Computed values

[PET-OMat-S (machine-learned potential)] ZrAg₅ (Cmmm, No. 65), on the lattice of ZrPd5 (remark: without LO-TO splitting): highest phonon wavenumber at q = 0 (without LO–TO splitting) = 223 cm^-1
[CHGNet 0.3.0 (machine-learned potential)] YRhIn2 (Cmcm), -0.8% biaxial strain in the (100) plane: E_strain = 0.285 meV/atom, direction-averaged in-plane stress σ_ip (positive for tension) = -0.299 GPa
[HSE06] In4S4TeSe (C2/m): computed energy band gap = 0.53 eV
[r2SCAN0] BaMgBO₃F (P6̄, No. 174): computed energy band gap = 7.00 eV
[BEEF-vdW] V₂Ru₃Zn (P4/mmm, No. 123), -2.4% uniaxial strain along [001], other dimensions held: density of states within about 0.2 eV of the Fermi energy = 0.733 states/eV per atom
[rVV10] ZrSn₂Se₆ (P3̄m1, No. 164) (remark: without LO-TO splitting): highest phonon wavenumber at q = 0 (without LO–TO splitting) = 237 cm^-1
[HSEsol] SrGa₆ (P4/mmm, No. 123): computed energy band gap = 0.00 eV
[SevenNet-l3i5 (machine-learned potential)] Zr2CuSn (P4/mmm), on the lattice of Ti2CuSn: lowest optical phonon frequency at Γ (imaginary shown as negative) = 135.6 cm^-1
[HSE06] gahnite (ZnAl₂O₄), -1.5% uniaxial strain along [110]: mean atomic volume = 9.4 Å^3/atom; vs experiment: unstrained ZnAl2O4 (Fd-3m): volume = 9.46 Å³/atom (diffraction)
[PBEsol+D3(BJ)] Ca2MgTe3 (P-3m1): ΔE_f = -1.46 eV/atom
[PBEsol] Sr₄As₂ClBr (P2/m, No. 10), +2% biaxial strain in the (100) plane, other dimensions held (remark: doubtful): ε(0) = 17.4
[HSEsol] wurtzite ZnO (P63mc), +6.75% shear strain between [0001] and [1-100]: computed energy band gap = 2.31 eV; vs experiment: unstrained ZnO (adamantine, P63mc): band gap = 3.3 eV (300 K)